Formula & Symmetry & System & experiment & Theory & Remark & Result \\
\hline
MgCdSSe & P4/mmm & (110) surface, 16.3 Å film & - & DFT-LDA & - & density of states N(E) averaged over approximately E$_{F}$ ± 0.2 eV 0.118 states/eV per atom \\
Cs$_{2}$AuBi & Cmcm & Te replacing Bi (Te$_{Bi}$), 1-in-8 replacement & - & HSE06 hybrid DFT & doubtful: it includes the strain energy of another functional's geometry & ΔE$_{sub}$ -0.3 eV \\
RuCuAl$_{3}$ & I4mm & - & - & DFT (PBEsol) & - & K$_{0}$ 154 GPa \\
Ga$_{5}$Al$_{2}$P$_{4}$As$_{3}$ & R3m & Si replacing Al (Si$_{Al}$) (next to 1 As and 3 P), 1-in-6 replacement & - & HSE06 hybrid DFT & - & calculated widest gap in the density of states around E$_{F}$ 1.617 eV; calculated E$_{gap}$ (HOMO-LUMO) 0.000 eV \\
Ba$_{2}$SrPb$_{2}$Nb$_{4}$O$_{15}$ & P3m1 & - & - & HSE06 hybrid DFT & - & formation energy -2.7 eV/atom \\
kagome-staircase nickel orthovanadate & - & Al replacing vanadium (Al$_{V}$), 1-in-4 replacement & undoped Ni3V2O8 (Kagome staircase, Cmce): band gap 2.29 eV (single crystal, 300 K, optical absorption) & SCAN0 & doubtful: the run may have ended in a false, metastable or unconverged electronic or spin state & calculated widest gap in the density of states around E$_{F}$ 1.677 eV; calculated E$_{gap}$ (HOMO-LUMO) 0.000 eV \\
AlIn$_{4}$NAs$_{3}$Sb & Cm & - & - & DFT (PBEsol) & - & formation energy -0.1 eV/atom \\
Y$_{4}$Ag$_{3}$Zn(110) & P4/mmm & film 12.6 angstroms in thickness & - & HISS & doubtful: it includes the strain energy of another functional's geometry & surface energy 1.1 J m-2 \\
orthorhombic barium titanate & - & Na replacing Ti (Na$_{Ti}$), 1-in-8 replacement & - & HSE06 hybrid DFT & doubtful: the run may have ended in a false, metastable or unconverged electronic or spin state & ΔE$_{sub}$ 11.8 eV \\
BaLaTe$_{2}$ & R3m & neutral interstitial Ba (Ba$_{i}$), 28-atom supercell, elemental reference states & - & DFT (PBEsol) & - & formation energy E$_{f}$ 1.7 eV \\
Au$_{2}$ZnAl$_{2}$(010) & Pmmn & film 6.5 angstroms in thickness & - & r2SCAN meta-GGA & - & surface energy 1.1 J m-2 \\
ZrPd$_{2}$O$_{6}$ & P-31m & - & - & HSE06 hybrid DFT & - & average volume per atom 11 Å³ per atom \\
Zr$_{2}$GaC & R3m & - & - & r2SCAN+SOC & - & density of states N(E) averaged over approximately E$_{F}$ ± 0.2 eV 0.317 states/eV per atom; mean Fermi speed 4.987 10⁵ m/s \\
Ag$_{2}$SiS$_{3}$ & Cmc2$_{1}$ & - & - & DD-r2SCANH & - & lowest photon energy hν with α ≥ 10 μm⁻¹ 3.673 eV; reflectivity R(λ = 589 nm) 18.27 %; RI at 589 nm 2.493; imaginary refractive index (589 nm) 0.000; RI at 193 nm 2.581; imaginary refractive index (193 nm) 1.345 \\
Y$_{3}$Au$_{2}$Al$_{3}$ & P-62m & Pt replacing Au (Pt$_{Au}$), dopant: Pt, 16.7% & - & DFT-LDA & - & density of states N(E) averaged over approximately E$_{F}$ ± 0.4 eV 0.647 states/eV per atom \\
AlPSiS & - & neutral Si on the Al site (Si$_{Al}$) in a sheet, 48-atom host supercell & - & GAM & doubtful & workfunction 4.0 eV \\